Computed values

Task: estimate the rVV10 result for GaBrI2 [P-1, triclinic] (2 GPa) (remark: without LO-TO splitting).
Answer: highest Γ-point phonon frequency 274 cm^-1

Task: estimate the DFT (PBEsol) result for Ca2NI [P6_3/mmc, hexagonal] (under biaxial strain of +3% in the (10-10) plane, other dimensions fixed).
Answer: strain energy 15.05 meV per atom and direction-averaged in-plane stress σ_ip (positive for tension) 3.390 GPa

Q: What does PET-OMat-S (machine-learned potential) give for Sr2MnSnO6 [I4/m, tetragonal] ((001) in-plane biaxial strain of +1.2%)?
A: The atomic volume is 12.8 Å^3/atom.

Task: estimate the DFT (PBEsol) result for Rb2HfI6 [R-3, rhombohedral] (remark: doubtful: it includes the strain energy of another functional's geometry).
Answer: ΔH_f -1.42 eV/atom

Q: What does DFT (r2SCAN) give for MgSiPSb [I212121]?
A: The lowest q = 0 optical phonon frequency ν_opt (minus sign if imaginary) is 87.43 cm^-1.

Task: estimate the DFT (PBEsol) result for PbGe3Se2Te2 [Cm].
Answer: ΔH_f -0.22 eV/atom

Task: estimate the vdW-DF result for Cu2CaSnSSe3 [Cm].
Answer: conduction-band effective mass 0.16 m0

Task: estimate the MGGAC result for AgIn4AlSe8 [P-42m, tetragonal].
Answer: conduction-band effective mass 0.21 m0

Task: estimate the PET-OMAD-S (machine-learned potential) result for Ca2CuSi [Fm-3m, cubic] (remark: without LO-TO splitting).
Answer: highest Γ-point phonon frequency 239 cm^-1

Q: What does hybrid DFT (HSE06) give for AlBPSb [P3m1] (+2% biaxial strain in the (0001) plane, other dimensions held)?
A: The computed direct gap E_g,dir is 1.538 eV.

Q: What does mBEEF give for TaNbCo6Al4 [I4/mmm, tetragonal] ((001) in-plane biaxial strain of -2.25%)?
A: The electronic density of states near the Fermi level (within about 0.4 eV) is 0.433 states/eV per atom.

Q: What does r2SCAN+rVV10 give for Ba8NiPt3 [R-3m, rhombohedral]?
A: The atomic volume is 43.8 Å^3/atom.

Q: What does PBEsol+D3(BJ) give for KMg2Cd2As3 [R-3m, rhombohedral]?
A: The computed direct gap E_g,dir is 0.218 eV.

Task: estimate the DFT (r2SCAN) result for YInCO [R-3m].
Answer: conduction-band effective mass 0.26 m0

Q: What does RPA@r2SCAN give for HfRh2Zn [Fm-3m]?
A: The ΔH_f is -0.87 eV/atom.

Q: What does hybrid DFT (HSE06) give for HgSe [R3m]?
A: The atomic volume is 29.5 Å^3/atom.
Measurements on HgSe (F-43m) find a volume of 27.98 Å³/atom (diffraction).

Q: What does DFT (PBEsol) give for TaNbSi [Fmmm]?
A: The electronic density of states near the Fermi level (within about 0.2 eV) is 0.626 states/eV per atom, the shear modulus (VRH average) is 110.6 GPa, the E_VRH is 283.2 GPa, the polycrystalline Poisson's ratio ν (Hill average) is 0.281, the longitudinal sound speed in the polycrystalline material is 5.875 km/s and the shear sound speed (polycrystalline) is 3.244 km/s.

Task: estimate the DFT (r2SCAN) result for NiZn2 [P-3m1].
Answer: atomic volume 12.6 Å^3/atom

Task: estimate the DFT (r2SCAN) result for In3Al4Sb7 [R3m, rhombohedral].
Answer: computed direct gap E_g,dir 0.961 eV

Task: estimate the vdW-DF3-opt1 result for Ba2Sr2AsSbBr2 [P2/m, monoclinic].
Answer: ΔH_f -1.68 eV/atom

Q: What does HSE06+D3(BJ) give for CdI2-type silicon disulfide [P-3m1, trigonal] (+2.25% [11-20] uniaxial strain, lateral dimensions fixed)?
A: The computed direct gap E_g,dir is 2.829 eV, the strain energy is 5.825 meV per atom and the σ (uniaxial, tension positive) is 4.819 GPa.

Q: What does DFT (r2SCAN) give for Ra2LaBiO6 [C2/m, monoclinic]?
A: The B_0 is 114 GPa.

Task: estimate the r2SCAN+D3(BJ) result for TiSnPtS6 [R3] (+2.4% biaxial strain in the (0001) plane).
Answer: atomic volume 21.2 Å^3/atom

Q: What does DFT (r2SCAN) give for BaAu2P4 [Fddd, orthorhombic] ((010) in-plane biaxial strain of -1%) (remark: without LO-TO splitting)?
A: The highest Γ-point phonon frequency is 455 cm^-1.